First-principles data

crystal; space group; system; observed; method; remark; calculated band gap [eV]
2H-MoTe2; P63/mmc; sheet, 2 layers; MoTe2 (P63/mmc): optical gap 1.1 eV (monolayer, direct); PBE0@PBE; -; 2.02
TaAsP; -; thin (100)-oriented layer, ca. 12 Å thick, in the ordered crystal's own setting, outermost As sites occupied by Bi; -; RPBE; -; 0.00
MnFe; Pm-3m; (110) surface, 7.8 Å film; -; DFT (LDA); doubtful; 0.00
ScLuO3; C2/m; (001) surface, 5.9 Å film; -; LAK; -; 4.04
(100) beta-lithium gallium oxide surface; -; 8.1 Å thick film; bulk LiGaO2 (orthorhombic, Pna21): band gap 5.6 eV; DFT (LDA); -; 1.93
MoSSe; P3m1; sheet, 2 layers; MoSSe (P3m1): optical gap 1.68 eV (film, 1 layer, photoluminescence); DFT-HSE06; -; 1.78
Ta2NbW3; No. 6; -; -; r2SCAN+rVV10; -; 0.00
(001) LiAg surface; No. 141; 6.0 Å thick film; -; PBEsol+D3; -; 0.00
Al6Sb5As; No. 157; -; -; PBE0@PBE; -; 2.20
(11-20) Ni2PAs surface; No. 187; 3.5 Å thick film; -; DFT-PBE; -; 0.00
TaNbO5; No. 26; -; -; DFT-HSE06; -; 3.22
Bi2Te2Se; R-3m; -; band gap 0.3 eV (kawazulite, rhombohedral tetradymite-type, single crystal, 295 K, infrared reflectance with Kramers-Kronig analysis); PBE+D3; doubtful: the gap is so narrow that the bands may be crossed or inverted; 0.06
cubic perovskite potassium magnesium trifluoride; No. 221; -; -; DFT-HSE06; -; 9.18
Sb2SeTe2; No. 160; atomically thin sheet, number of layers: 2; bulk Sb2SeTe2 (R-3m): band gap 0.34 eV (296 K, optical transmission); r2SCAN+rVV10; -; 0.49
(110) anatase-type zirconium dioxide surface; -; 7.1 Å thick film; bulk ZrO2 (phase not stated): band gap 5.6 eV (nominal reported gap); HSE06@PBE; -; 5.22
(110) zinc-blende gallium(III) phosphide surface; No. 216; 11.5 Å thick film; bulk GaP (cubic, F-43m): band gap 2.26 eV (300 K); HSE06@PBE; -; 1.78